PBEsol run on SnRhTe in P2₁/c finished: mean atomic volume = 22 Å3/atom
SevenNet-l3i5 (machine-learned potential) run on AlCoFe₂Sc₂ in C2/m finished: mean atomic volume = 15 Å3/atom
PBEsol run on SnSc₂ZnO₆ in R3 finished: mean atomic volume = 12 Å3/atom
MS2 run on rock-salt thallium chloride in Fm3̄m, ε_biax = +2% in the (110) plane finished: mean atomic volume = 33 Å3/atom [measured: unstrained TlCl (Pm-3m): volume = 29.68 Å³/atom (diffraction)]
PET-OMat-S (machine-learned potential) run on In₅N₃As₂ in R3m finished: mean atomic volume = 21 Å3/atom
r²SCAN run on monoclinic niobium ditelluride in C2/m, ε_biax = +1.5% in the (010) plane finished: mean atomic volume = 28 Å3/atom [measured: unstrained NbTe2 (C2/m): volume = 26.20 Å³/atom (diffraction)]
PBEsol run on Pt₇ZrCa₂P₃ in I4̄m2 finished: mean atomic volume = 17 Å3/atom
r²SCAN run on PdCu2Sn4 in C2/m finished: mean atomic volume = 20 Å3/atom
SevenNet-0 (machine-learned potential) run on CaRhF6 in R-3m finished: mean atomic volume = 13 Å3/atom
HSE06 run on chalcopyrite LiInSe2 in I-42d finished: mean atomic volume = 26 Å3/atom
LDA run on Fe₃N₂ in R3̄c, 120° spin structure (remark: doubtful) finished: mean atomic volume = 8 Å3/atom
HSE06 run on Pt₉Co₂Mn in P4/mmm finished: mean atomic volume = 15 Å3/atom
PBEsol run on SnSr₂ in Pnma finished: mean atomic volume = 37 Å3/atom [measured: volume = 37.94 Å³/atom (diffraction)]
HSE06 run on Zn₄O₃Se in I4̄2m finished: mean atomic volume = 14 Å3/atom
PET-OMat-S (machine-learned potential) run on MnS (manganese sulfide) in I4̄m2 (remark: doubtful) finished: mean atomic volume = 23 Å3/atom [measured: MnS (F-43m): volume = 21.95 Å³/atom (diffraction)]
LDA run on NiAs-type NbS in P63/mmc, started as NiAs type finished: mean atomic volume = 15 Å3/atom [measured: volume = 15.42 Å³/atom (diffraction)]
PBEsol run on YNaSn2S4 in P2/m finished: mean atomic volume = 23 Å3/atom
HSE06 run on Be2Hg3S4Se in Imm2 finished: mean atomic volume = 21 Å3/atom
r²SCAN+D3(BJ) run on ZrSPo in Pnma finished: mean atomic volume = 28 Å3/atom
PET-MAD-S 1.6 (machine-learned potential) run on InAlBAs3 in Pm, Pm order with 67% unlike pairs finished: mean atomic volume = 21 Å3/atom
WC run on NiPdScCd in F4̄3m finished: mean atomic volume = 16 Å3/atom
MACE-MPA-0 (machine-learned potential) run on Cs2NaScCl6 in P4/mmm, P4/mmm order with 67% unlike pairs finished: mean atomic volume = 31 Å3/atom
PBEsol run on Co₈TiY₃ in R3m finished: mean atomic volume = 14 Å3/atom
rev-vdW-DF2 run on PtSSe in P3m1, uniaxial [112̄0] strain of -1% finished: mean atomic volume = 19 Å3/atom
r²SCAN run on PbSnBe₂As₄ in I4̄ finished: mean atomic volume = 23 Å3/atom
r²SCAN run on CdCs₂ClI₃ in Immm finished: mean atomic volume = 44 Å3/atom
PBEsol run on Sc2Ti2O7 in Fd-3m finished: mean atomic volume = 11 Å3/atom
r²SCAN run on Cd₃S₂Te in P6₃mc finished: mean atomic volume = 29 Å3/atom
PBEsol run on Fe₂Ba₂O₇ in Fd3̄m finished: mean atomic volume = 13 Å3/atom
PBEsol run on Ba₃WO₆ (tribarium tungstate) in Fm3̄m, pressurized to 10 GPa finished: mean atomic volume = 16 Å3/atom
PBEsol run on Sc2OsAu in P4/mmm finished: mean atomic volume = 17 Å3/atom
r²SCAN run on SnPb₃MgTe₅ in R3̄m, R3m site ordering, fraction of unlike pairs = 14% finished: mean atomic volume = 33 Å3/atom